DFT results

Calculations on Pt2PdGe4 (space group R-3m) with SevenNet-0 (machine-learned potential) yield a mean atomic volume of 18 Å³ per atom. Calculations on AlGaInTe$_{4}$ (space group I-4) with PET-OMAD-S (machine-learned potential) yield a mean atomic volume of 33 Å³ per atom. With SevenNet-l3i5 (machine-learned potential), we obtain for rosiaite-type manganese antimonate a mean atomic volume of 13 Å³ per atom. Experiment gives it a volume of 12.16 Å³/atom (298 K, diffraction). Calculations on AlRe$_{8}$Ti$_{2}$Zr (space group P3m1) with PBEsol yield a mean atomic volume of 16 Å³ per atom.